{"compound": "tetragonal KMnCl3", "space_group": "I4/mcm", "system": "oxygen at the chlorine position (2-fold site), 1-in-24 replacement", "method": "r2SCAN+rVV10", "computed occupied-unoccupied gap [eV]": 1.079}
{"compound": "orthorhombic LaI3", "space_group": "Cmcm", "system": "2D slab, 3L", "method": "r2SCAN+D4", "VBM depth below vacuum [eV]": 6.23}
{"compound": "In4AlP2As3", "space_group": "Cm", "system": "Hg substituting for In (site 2 of 4), 1 in 12", "method": "HSEsol", "computed occupied-unoccupied gap [eV]": 0.000}
{"compound": "rhombohedral perovskite LaGaO3", "experiment": "volume 11.91 Å³/atom (diffraction)", "method": "PBEsol", "V/N [Å³ per atom]": 11.7}
{"compound": "orthorhombic MgCdSTe", "space_group": "I2_12_12_1", "system": "neutral oxygen interstitial, 32-atom cell, chemical potentials of the pure elements", "method": "r2SCAN", "ΔE_f [eV]": -1.02}
{"compound": "tetragonal AgZn2InTe4", "space_group": "I-42m", "system": "gold at the zinc position, 1-in-8 replacement", "method": "r2SCAN", "computed max. energy gap near E_F [eV]": 0.843, "computed occupied-unoccupied gap [eV]": 0.000}
{"compound": "monoclinic RuFeIr3 (001)", "space_group": "C2/m", "system": "d_slab = 10.2 Å", "method": "PET-OMat-S (machine-learned potential)", "specific surface energy [J/m2]": 2.84}
{"compound": "hexagonal UHg2", "space_group": "P6/mmm", "method": "LDA", "total magnetic moment per atom [μ_B/atom]": 1.04}
{"compound": "rocksalt SrTe", "space_group": "Fm-3m", "experiment": "smallest direct gap 3.6 eV (optical spectroscopy)", "method": "GW (G0W0 from PBE)", "computed bandgap energy [eV]": 2.67}
{"compound": "orthorhombic NiGaAlO4", "space_group": "Imma", "method": "LDA", "remark": "not the ground state", "largest atomic spin magnetic moment [μ_B]": 1.496}
{"compound": "Ba2Ag4BiAs3", "space_group": "P-4m2", "system": "neutral Ag-on-As antisite (4-fold site), 30-atom cell", "method": "PBEsol", "density of states within about 0.4 eV of the Fermi energy [states/eV per atom]": 0.278}
{"compound": "rhombohedral Pt3GaO8", "space_group": "R-3m", "system": "neutral gallium on the platinum site, 24-atom cell, chemical potentials of the pure elements", "method": "MACE-MPA-0 (machine-learned potential)", "remark": "doubtful: it includes the strain energy of another functional's geometry", "ΔE_f [eV]": -2.41}
{"compound": "orthorhombic Y6PtZn5 (010)", "space_group": "Cmmm", "system": "d_slab = 7.4 Å", "method": "HSE12s", "remark": "doubtful: it includes the strain energy of another functional's geometry", "specific surface energy [J/m2]": 1.19}
{"compound": "cubic ordered PuSe0.75S0.25", "space_group": "Pm-3m", "method": "r2SCAN", "E_mix (ref. PuSe and PuS, both Fm-3m) [meV per atom]": 3.430, "Hill-averaged Poisson ratio": 0.232, "longitudinal wave speed c_L in a polycrystal [km/s]": 3.405, "transverse acoustic velocity v_T in polycrystalline form [km/s]": 2.011, "Debye characteristic temperature from elastic data [K]": 225.7}
{"compound": "MnPtCu2", "space_group": "I4/mmm", "system": "(100) surface, 7.4 Å film", "method": "r2SCAN", "specific surface energy [J/m2]": 1.83}
{"compound": "tetragonal La5PSe4 (100)", "space_group": "I4/mmm", "system": "d_slab = 8.5 Å", "method": "r2SCAN", "density of states within about 0.2 eV of the Fermi energy [states/eV per atom]": 0.595}
{"compound": "RaO", "space_group": "Fm-3m", "method": "r2SCAN", "V/N [Å³ per atom]": 23.5}
{"compound": "Ba5In2Sn", "space_group": "Fmmm", "system": "neutral In-on-Sn antisite, 32-atom cell", "method": "HISS", "density of states within about 0.4 eV of the Fermi energy [states/eV per atom]": 0.838}
{"compound": "orthorhombic FeAl6", "space_group": "Cmcm", "system": "tin at the iron position, 1-in-4 replacement", "method": "optPBE-vdW", "density of states within about 0.4 eV of the Fermi energy [states/eV per atom]": 0.437}
{"compound": "rhombohedral Cu2NbVO6", "space_group": "R3", "method": "AM05", "remark": "doubtful: it includes the strain energy of another functional's geometry", "E_f [eV atom⁻¹]": -1.93}
{"compound": "VCr3Mo2Ge2", "space_group": "C2", "method": "HSE06", "remark": "doubtful: it includes the strain energy of another functional's geometry", "E_mix (ref. Cr3Mo3Ge2 and V3Cr3Ge2, both R32) [meV per atom]": -2.840}
{"compound": "monoclinic Zr6C3O2 (110)", "space_group": "C2/m", "system": "d_slab = 14.1 Å", "method": "LDA", "density of states within about 0.2 eV of the Fermi energy [states/eV per atom]": 0.477}
{"compound": "BaCa3Au2O4Cl2", "space_group": "Pm", "method": "PBEsol", "E_f [eV atom⁻¹]": -2.14}
{"compound": "orthorhombic Hg3Zn3Se2Te4", "space_group": "Pmm2", "method": "PET-MAD-S 1.6 (machine-learned potential)", "V/N [Å³ per atom]": 29.7}